Simulation summary

HSE06 gives a (001) film of TaPt2 (about 8 Å thick ({11-20} on the underlying hexagonal axes)) (remark: doubtful: this k-mesh is coarse for a metal) a work function of 3.94 eV.
LDA gives a SrBi2O6(11-20) slab in P-31m (11.2 Å film) (remark: doubtful: it includes the strain energy of another functional's geometry) a surface energy per unit area of 1.17 J m⁻².
rev-vdW-DF2 gives ZrTi2SnSe8 in P2/m an atomic volume of 23.9 Å³ per atom.
HSE06 gives the (110) surface of La2AgP2O in C2/m (12.1 Å film) an average distance from each atom to its closest neighbor of 2.369 angstrom, a film thickness (nucleus to nucleus) of 11.05 angstrom and a minimum distance between any two atoms of 2.186 angstrom.
r2SCAN predicts that gallium incorporated on the zinc sublattice in Cu4ZnAl in C2/m (1 in 6) has a substitution energy of -0.04 eV.
r2SCAN predicts that boron incorporated on the carbon sublattice (site 6 of 7) in Hf2Ta3Nb2C7 in I4mm (7.14% B) has an a of 3.198 angstrom, a cell length c of 31.67 angstrom, an average nearest-neighbor distance at the 6-coordinate dopant site of 2.267 angstrom and a relative variation of the volume per atom of 0.591 %.
PBEsol gives a PdCu3Ga3(0001) slab in P63/m (10.4 Å film) a mean density of states in a window of roughly ±0.2 eV centred on EF of 0.395 states/eV per atom.
As measured, undoped BaBi2O6 (P-31m) has an optical gap of 1.93 eV (diffuse reflectance). DD-r2SCANH predicts that selenium incorporated on the oxygen sublattice in BaBi2O6 in P-31m (1 in 18) has a calculated widest gap in the density of states around EF of 2.542 eV and a calculated highest occupied to lowest unoccupied eigenvalue gap of 2.542 eV.
PBEsol predicts that Ti4FeRh in P4/mmm has a formation energy per atom of -0.45 eV atom⁻¹.
HISS predicts that lead incorporated on the germanium sublattice (site 1 of 2) in Pd2Ge in P31m (1 in 9) has a mean density of states in a window of roughly ±0.4 eV centred on EF of 0.173 states/eV per atom.
N12 gives Ta2RuCo2Ni3 in Amm2 a net spin moment of 0.00 μB/atom.
r2SCAN predicts that ordered Sc0.25Ga0.125Al0.625N in Cm has a calculated widest gap in the density of states around EF of 3.922 eV and a calculated highest occupied to lowest unoccupied eigenvalue gap of 3.922 eV.
PBEsol predicts that cobalt incorporated on the rhodium sublattice in V3RhAu in I4mm (1 in 5) has a mean density of states in a window of roughly ±0.4 eV centred on EF of 0.925 states/eV per atom.
HSE06 gives silver incorporated on the platinum sublattice (site 2 of 4) in Ti2Pt9Pd in P4/mmm (1 in 18) (remark: doubtful: it includes the strain energy of another functional's geometry) a substitution energy of 1.09 eV.
HSE03 predicts that Ag12CuIn3 in P4/mmm (remark: doubtful) has a mean density of states in a window of roughly ±0.4 eV centred on EF of 0.277 states/eV per atom.
r2SCAN-L predicts that a Pd3Se(110) slab in Cmcm (13.6 Å film) has a work function of 4.77 eV.
vdW-DF-cx predicts that HfCo4Ag in F-43m has a mean density of states in a window of roughly ±0.4 eV centred on EF of 1.253 states/eV per atom, a degree of spin polarisation around EF of -60.67 % and a max. atomic spin moment ms of 1.278 Bohr magnetons.
r2SCAN+D3(BJ) gives the (100) surface of YScSi in I4/mmm (6.3 Å film) a surface energy per unit area of 1.63 J m⁻².
MACE-MPA-0 (machine-learned potential) gives HfTaGe in I4/mmm an atomic volume of 18.4 Å³ per atom.
PET-OMAD-S (machine-learned potential) gives ScZrP2 in R-3m a softest optical mode frequency at q = 0 (negative if unstable) of 181.0 cm^-1.
LDA gives Mn4Rh3AuSb4 in P-43m (remark: doubtful: it includes the strain energy of another functional's geometry) a formation energy per atom of -0.01 eV atom⁻¹.
r2SCAN+D3(BJ) predicts that neutral carbon on the nitrogen site in Nb6C3N in R3 (40-atom cell, from the pure elements) has a ΔEf of 1.42 eV.
r2SCAN predicts that Ca4Pd2N in I4/mmm has a mean density of states in a window of roughly ±0.2 eV centred on EF of 0.477 states/eV per atom.
r2SCAN gives a neutral gallium vacancy (site 3 of 3) in Ga3Al4P4As3 in R3m (42-atom cell, from the pure elements) (remark: doubtful) a ΔEf of 4.04 eV.
Experiment gives AlAs (F-43m) a band gap of 2.16 eV. TPSSh gives cubic aluminum arsenide a calculated widest gap in the density of states around EF of 2.097 eV and a calculated highest occupied to lowest unoccupied eigenvalue gap of 2.097 eV.
r2SCAN predicts that a (100) film of BaNiO2 (about 14 Å thick, with Se for the outermost O) has a work function of 3.96 eV.
HSE06 predicts that Bi substituting for S in LiSbS in P21/m (1 in 8) has a calculated highest occupied to lowest unoccupied eigenvalue gap of 0.176 eV, a net spin magnetization integrated over the cell of 1 Bohr magnetons and a max. atomic spin moment ms of 0.333 Bohr magnetons.
r2SCAN predicts that Nb4PdPt5 in Cmmm has a volumetric mass density of 15.08 g/cm³, an average distance from each atom to its closest neighbor of 2.790 angstrom, an a of 3.975 angstrom, a lattice parameter b of 20.26 angstrom, a cell length c of 3.976 angstrom and an average distance between Pt and its 12 nearest neighbours of 2.837 angstrom.
r2SCAN predicts that a neutral Ge vacancy (site 2 of 9) in Sn7Ge9 in P3m1 (48-atom cell, Ge-rich) (remark: doubtful) has a ΔEf of 1.56 eV.
HSE06 predicts that a Hf6GaSb2(10-10) slab in P-62m (19.4 Å film) has a calculated bandgap of 0.00 eV.
HSE06 predicts that the (11-20) surface of Mg2Cd3S4Se in R3m (8.2 Å film) has an average distance from each atom to its closest neighbor of 2.450 angstrom, a film thickness (nucleus to nucleus) of 7.001 angstrom and a minimum distance between any two atoms of 2.375 angstrom.
LDA predicts that a RbHgF2Br(010) slab in P21/m (7.3 Å film) has an electron affinity of 4.09 eV.